LiRaSeF (P4/nmm) was studied in r2SCAN+rVV10, where its atomic volume equals 22.6 Å³ per atom.
Li₄VTcO₈ (F-43m, #216) was studied in r2SCAN, where its atomic volume equals 10.2 Å³ per atom.
Within r2SCAN, RbOsO₃ (R-3m, #166) is found to have an atomic volume of 14.4 Å³ per atom.
Sc₄Rh₃Ge₄ (C2/m, #12) was studied in PBE, where its atomic volume equals 17.3 Å³ per atom.
Within r2SCAN, EuMgF₄ (Cmc2₁, #36) is found to have an atomic volume of 13.3 Å³ per atom.
Mn2FeSb2 (P3m1) was studied in r2SCAN, where its atomic volume equals 18.4 Å³ per atom.
K₂PtSb₂ (Cmmm, #65) was studied in r2SCAN, where its atomic volume equals 32.1 Å³ per atom.
Within PBE, EuGd₂O₄Br (P4/mmm, #123) is found to have an atomic volume of 18.3 Å³ per atom.
MgS₂O₆ (P2₁/c, #14) was studied in r2SCAN, where its atomic volume equals 13.0 Å³ per atom.
Within HSEsol, BaTiSe₃ (P6₃mc, #186) is found to have an atomic volume of 25.4 Å³ per atom.
SnBrCl (R-3, #148) was studied in r2SCAN+rVV10, where its atomic volume equals 37.9 Å³ per atom.
TlBr₂ (I-42m, #121) was studied in vdW-DF-cx, where its atomic volume equals 37.4 Å³ per atom. Measurements on TlBr2 (Pnna) find a volume of 36.14 Å³/atom (diffraction).
LaHgTl (P6₃mc, #186) was studied in PBE, where its atomic volume equals 29.1 Å³ per atom.
KZrF₅ (I-4m2, #119) was studied in r2SCAN, where its atomic volume equals 21.1 Å³ per atom. In experiments on KZrF5 (P-1), the volume is 13.64 Å³/atom (293 K, diffraction).
BeAlB (F-43m, #216) was studied in PBE, where its atomic volume equals 10.2 Å³ per atom.
ordered VBr₂.₅Cl₀.₅ (P1, #1) was studied in r2SCAN+U+rVV10, where its atomic volume equals 26.8 Å³ per atom.